DFT results

With r2SCAN, we obtain for a neutral Si vacancy (site 8 of 8) in Sn3Si4 (Cm) (42-atom cell, Si-rich) a formation energy E$_f$ of -0.46 eV.

With LDA, we obtain for the (110) surface plane of zinc blende TlBi (12.4 Å slab) a workfunction of 4.48 eV.

Calculations on ordered SnSi$_{0.5}$Ge$_{1.5}$N$_4$ (#6) with PET-OMAD-S (machine-learned potential) yield a ΔE$_f$ of -0.19 eV atom⁻¹.

With r2SCAN+rVV10, we obtain for AlGa3P2As2 (R3m) (remark: doubtful: the cell and its end members may not have kept one structure) a ΔH$_{mix}$ relative to Al$_2$PAs (R3m) and Ga$_2$PAs (R3m) of 5.838 meV per atom.

Calculations on neutral Al$_{\mathrm{i}}$ in γ-lithium aluminate (32-atom simulation cell) with PBEsol yield a total spin moment m$_s$ of the cell of 1 μ_B and a maximum atom-resolved spin moment of 0.033 μ_B.

With r2SCAN, we obtain for La2YH6F3 (R-3m) an average volume per atom of 16.3 A^3/atom.

Calculations on low-temperature lithium arsenate with LAK (remark: doubtful: it includes the strain energy of another functional's geometry) yield a ΔE$_f$ of -2.18 eV atom⁻¹. When it is measured, the formation enthalpy is -1702 kJ/mol, or -2.205 eV/atom (298 K, Barin's thermochemical tables).

Calculations on a 2D sheet of BiSb$_5$Te$_9$ (#8) (N = 2 layers) with rev-vdW-DF2 yield a harmonic mean of the directional hole effective masses of 0.210 m_e.

With PBE, we obtain for the (11$\bar{2}$0) surface plane of InBP$_2$ (#160) (7.3 Å slab) an E$_{vac}$ − E$_{CBM}$ of 4.44 eV.

With PBEsol, we obtain for Ag$_2$CuSn (#11) an average volume per atom of 16.7 A^3/atom.

With revPBE, we obtain for the (111) surface plane of L12 Ni$_3$Fe (10.2 Å slab) (remark: doubtful: it includes the strain energy of another functional's geometry) a surface energy γ of 1.82 J/m2.

Calculations on neutral V$_{\mathrm{As}}$ in ordered In$_{0.5}$Al$_{0.5}$As$_{0.5}$Sb$_{0.5}$ (#25) (32-atom simulation cell) with PBE yield a computed occupied-unoccupied gap of 0.000 eV.

Calculations on the (010) surface plane of sinoite (disilicon dinitride oxide) (5.5 Å slab) with HSE06@PBE yield an IP of 7.23 eV.

Calculations on In$_{\mathrm{Ti}}$ in δ-titanium nitride (1 of 16 replaced) with PET-MAD-S 1.6 (machine-learned potential) yield an energy of substitution of 5.55 eV.

With PBE, we obtain for BaNi$_2$Bi$_2$O$_8$ (#148) a total magnetic moment per atom of 0.13 μB per atom.

Calculations on neutral V$_{\mathrm{Ga}}$ in a sheet of ordered In$_{0.5}$Ga$_{0.5}$S (36-atom simulation cell) with PBE yield a vertical distance between the top and bottom atoms of 5.057 Å, a mean radial displacement of the defect's first coordination shell (positive outward) of -0.557 Å and a maximum displacement of a host atom from its unrelaxed position of 1.319 Å.

With MACE-MPA-0 (machine-learned potential), we obtain for Sc$_{\mathrm{Hf}}$ (8-fold site) in Hf$_5$GaSn$_3$ (#193) (1 of 20 replaced) an energy of substitution of -0.28 eV.

With PBE, we obtain for HfGe$_5$N$_4$O$_6$ (#8) an electron effective mass m* of 0.25 m_e.

Calculations on ScSbSeTe$_2$ (#160) with PBE+D3(BJ) yield a unit-cell parameter a of 4.078 Å and a c-axis lattice parameter of 29.31 Å.

With PBE+D3(BJ), we obtain for a 2D sheet of ZrSnSe$_4$ (#10) (1 monolayer) a workfunction of 5.79 eV.

With PBEsol, we obtain for SnSi$_5$C$_6$ (#146) a unit-cell parameter a of 5.466 Å and a c-axis lattice parameter of 15.53 Å.

With HSE06@PBE, we obtain for Nb$_{\mathrm{Sn}}$ in Na$_6$Sn$_2$S$_7$ (#15) (1 of 4 replaced) a computed widest band gap in the vicinity of the Fermi level of 2.417 eV, a computed occupied-unoccupied gap of 0.636 eV, a total spin moment m$_s$ of the cell of 1 μ_B and a maximum atom-resolved spin moment of 0.436 μ_B.

Calculations on Ag substituting for Zn in Mg2ZnO3 (P-3m1) (1 in 4) with HSE06 yield a computed widest band gap in the vicinity of the Fermi level of 2.617 eV, a computed occupied-unoccupied gap of 0.000 eV, a total spin moment m$_s$ of the cell of 1 μ_B and a maximum atom-resolved spin moment of 0.408 μ_B.

With LDA, we obtain for a 2D sheet of ordered Zn$_{0.75}$Cd$_{0.25}$Cl$_2$ (#166) (N = 2 layers) an E$_{vac}$ − E$_{CBM}$ of 3.55 eV.